Calculated properties

| Crystal | Space group | System | Method | Remark | Result | lab value |
|---|---|---|---|---|---|---|
| Ba4HfO6 | R-3c | -0.5% biaxial strain in the (0001) plane | SCAN | - | calculated band gap 3.46 eV | - |
| trigonal Te | P3221 | +3.6% uniaxial strain along [0001] | PBE+rVV10L | without LO-TO splitting | highest zone-center phonon 121 cm-1 | unstrained Te (P3221): highest zone-centre phonon = 141 cm⁻¹ (Raman at room temperature) |
| ScAlO3 | R3 | -1% biaxial strain in the (0001) plane | rigid-ion Morse (force field) | - | energy relative to the unstrained cell 2.891 meV/atom; mean in-plane stress, positive in tension -4.630 GPa | - |
| WSTe | R3m, no. 160 | +1% biaxial strain parallel to (0001) | PBE+D3(BJ) | - | energy relative to the unstrained cell 2.664 meV/atom; mean in-plane stress, positive in tension 2.111 GPa | - |